DFT results

Pd3IBr5 (P1) | HSE06+D3 | net magnetization 0.00 μB per atom
Fe2YAsF4 (C2/m) | r2SCAN+U | mean atomic volume 17.6 Å³ per atom
FeMoO5P (C2/c) | r2SCAN meta-GGA | mean atomic volume 11.8 Å³ per atom
MnZnSe2 (R3m) | r2SCAN meta-GGA | mean atomic volume 23.9 Å³ per atom
CsFe2P2O8 (Pmc21) | r2SCAN meta-GGA | density ρ 2.96 g cm⁻³ | signed distance to the hull of all other phases (positive above) 31 meV atom⁻¹ | cohesion energy 5.19 eV/atom | N(E_F) 0.67 per eV per atom
weberite InNiNa2F7 | r2SCAN+U | calculated E_g 4.39 eV
Rh4Co2Sr3Si6 (I-4m2) | r2SCAN meta-GGA | mean atomic volume 17.5 Å³ per atom
Al2Rh2V (P4mm) | DFT (PBE) | density ρ 7.61 g cm⁻³ | signed distance to the hull of all other phases (positive above) 12 meV atom⁻¹ | cohesion energy 5.59 eV/atom | N(E_F) 0.37 per eV per atom
YbI2 (Cmce) | DFT (PBE) | calculated E_g^dir 0.99 eV
Ti2ON2 (C2/c) | HSE06 hybrid DFT | calculated E_g 2.14 eV
Mn2O3 (R-3) | HSE06 hybrid DFT | HSE06 band gap 2.20 eV [expt.: Mn2O3 (ζ, perovskite, P-1): band gap 0.45 eV (direct)]
In5AgSe8 (P-42m) | HSE06 hybrid DFT | calculated E_g 1.18 eV [expt.: band gap 1.1 eV (polycrystal, UV-vis absorption edge)]
Sn3OsSc5 (P63/mcm) | r2SCAN meta-GGA | mean atomic volume 22.0 Å³ per atom
RuCo2TcP2 (Pmn21) | r2SCAN meta-GGA | density ρ 9.01 g cm⁻³ | signed distance to the hull of all other phases (positive above) 1 meV atom⁻¹ | cohesion energy 5.31 eV/atom | N(E_F) 0.40 per eV per atom
Lu2ScHf6 (C2/m) | r2SCAN meta-GGA | net magnetization 0.00 μB per atom
PtUAs (P63/mmc) | BEEF-vdW | formation energy from the elements -0.78 eV/atom
CrMn2I7 (R-3m) | r2SCAN+rVV10 | mean atomic volume 36.1 Å³ per atom
Al5Ba4Ge3 (P-6m2) | r2SCAN meta-GGA | net magnetization 0.00 μB per atom
TiZrAs (P4/nmm) | r2SCAN meta-GGA | formation energy from the elements -1.09 eV/atom
CoFeVO4 (Imma) | r2SCAN meta-GGA | net magnetization 0.00 μB per atom
Gd3Pd4 (R-3) | r2SCAN meta-GGA (remark: the magnetic order is undecided) | site magnetic moment (max.) 7.05 Bohr magnetons | absolute value of the spin polarization at E_F 0.0 %
perovskite CrGdO3 | a study of an altermagnet's splitting in HSE06 (with r2SCAN+U's k-mesh correction) | average altermagnetic splitting ⟨ΔE⟩ from HSE06 0.025 eV
AlPO4 (Fddd), compare: structure | DFT-LDA | DFT-LDA atomic volume 20.57 Å³ per atom | E_f (LDA) -2.924 eV/atom [expt.: AlPO4 (P3221): volume 12.88 Å³/atom (298 K, diffraction); AlPO4 (phase not stated): formation enthalpy -1733.8 kJ/mol (single crystal, 298 K)]
Co3Re3W2B4 (Pm), non-spin-polarized | r2SCAN meta-GGA | G 161 GPa | elastic modulus (E) 420 GPa